Calculated properties

According to DFT-PBEsol, BaCrNiAs2 in I-4m2 has an average DOS within approximately ±0.4 eV of the Fermi level of 0.586 states/eV per atom, a near-E_F spin polarization of 29.87 % and a largest local spin magnetic moment μ_spin of 2.064 Bohr magnetons.
At the DFT-PBEsol level, v_Mn^× in MnGaAl in P42/mmc (24-atom cell, from the pure elements) shows an E_f of 1.3 eV.
At the r2SCAN+rVV10 level, P_O (site 3 of 3) in K2LiBO3 in P1 (1 in 18) (remark: doubtful: it includes the strain energy of another functional's geometry) shows a substitution energy of 6.1 eV.
At the HSE06+D3 level, InS in R-3m shows a computed direct band gap of 1.726 eV and a m_h* (harmonic average over directions) of 0.421 m_0. When InS (orthorhombic, Pnnm) is measured, the smallest direct gap is 2.58 eV (single crystal, 10 K, optical absorption).